First-principles data

According to GGA-PBEsol, Cu2ZnSnO4 (space group No. 164) (-0.8% biaxial strain in the (0001) plane) has a volume of 12.9 Å³/atom.
At the GGA-PBE level, CuAu-ordered Ga2PAs (space group P-4m2) shows a volume of 22.2 Å³/atom.
At the rSCAN level, LiPF4 (space group No. 215) shows a volume of 13.1 Å³/atom.
At the RPBE+SOC level, CuAu-ordered GaSb0.5As0.5 (space group No. 115) shows a volume of 27.7 Å³/atom.
At the revPBE level, L12 Ag3Mg (space group Pm-3m) shows a volume of 18.7 Å³/atom. Experimentally, it has a volume of 17.34 Å³/atom (diffraction).
At the GGA-PBE level, VTaO4 (space group No. 65) shows a volume of 11.3 Å³/atom.
According to MACE-MPA-0+D3(BJ) (machine-learned potential), KNO2 (space group No. 44) has a volume of 18.8 Å³/atom. As measured, KNO2 (Cm) has a volume of 18.41 Å³/atom (diffraction).
According to PET-MAD-S 1.6 (machine-learned potential), vacancy-ordered double perovskite Cs2SnI6 (+0.75% biaxial strain in the (001) plane) has a volume of 45.1 Å³/atom. Experiment gives unstrained Cs2SnI6 (Fm-3m) a volume of 43.67 Å³/atom (293 K, diffraction).
According to r2SCAN meta-GGA, NiSi2 (space group No. 225) (+1.5% biaxial strain in the (111) plane) has a volume of 13.3 Å³/atom. In the lab, unstrained NiSi2 (Fm-3m) shows a volume of 13.17 Å³/atom (diffraction).
At the r2SCAN meta-GGA level, ordered Ge0.5Si1.5C3 (space group No. 8) (-2.4% biaxial strain in the (010) plane) shows a volume of 9.5 Å³/atom.
According to GFN1-xTB (tight binding), ordered Si0.25Ge0.75C (space group No. 215) (+1.5% biaxial strain in the (111) plane) has a volume of 12.4 Å³/atom.
At the DFT-LDA level, Ni3Sn2Bi2 (space group No. 8) (-2% biaxial strain in the (010) plane) shows a volume of 18.0 Å³/atom.
According to rigid-ion Morse (force field), Ba2TiSnO6 (space group No. 25) (remark: doubtful) has a volume of 13.4 Å³/atom.
According to SevenNet-0 (machine-learned potential), 15R-ZnS (-1% uniaxial strain along [1-100]) has a volume of 20.2 Å³/atom. When unstrained ZnS (15-layer polytype, R3m) is measured, the volume is 19.85 Å³/atom (diffraction).
According to r2SCAN meta-GGA, KLaZr2Se6 (space group No. 123) has a volume of 28.4 Å³/atom.
At the GGA-PBEsol level, InGaC3N6 (space group R3c) shows a volume of 12.7 Å³/atom.
According to GGA-PBEsol, Mg2GeSiO6 (space group No. 146) has a volume of 9.3 Å³/atom.
According to r2SCAN meta-GGA, MgSnPbBr6 (space group No. 149) (at 8 GPa) has a volume of 27.1 Å³/atom.
At the PET-OMat-S (machine-learned potential) level, MnFeB8 (space group No. 10) (-2% uniaxial strain along [001]) shows a volume of 7.1 Å³/atom.
At the PET-MAD-S 1.6 (machine-learned potential) level, B6N5As (space group Cm) (at 12 GPa) shows a volume of 6.8 Å³/atom.
According to CHGNet 0.3.0 (machine-learned potential), RuIr (space group R-3m) has a volume of 14.2 Å³/atom.
At the PET-OMat-S (machine-learned potential) level, WSO6 (space group No. 99) (remark: doubtful: it relaxed to a cell whose proportions differ from the given one's by over 8%) shows a volume of 12.3 Å³/atom.
According to GGA-PBEsol, Sr2HfTiO6 (space group No. 38) has a volume of 12.9 Å³/atom.
According to WC, WC-type VC (-1% biaxial strain in the (0001) plane) has a volume of 9.0 Å³/atom. Experimentally, unstrained VC (Fm-3m) has a volume of 9.14 Å³/atom (diffraction).